Co (Fm-3m) | LDA (VWN) | density of states within about 0.2 eV of the Fermi level 1.163 states/eV per atom | mean Fermi velocity 3.682 10⁵ m/s | spin polarisation near the Fermi level -71.29 % | largest spin moment on one atom 1.638 μB; vs expt.: Co (cubic close-packed (fcc), nanocrystalline, Fm-3m): ordered moment = 1.8 μB (film, 21.6 nm, for Co, 300 K, SQUID magnetometry)
TaWS2Te2 (Cm), +2% uniaxial strain along [010] | optB88-vdW | density of states within about 0.2 eV of the Fermi level 0.611 states/eV per atom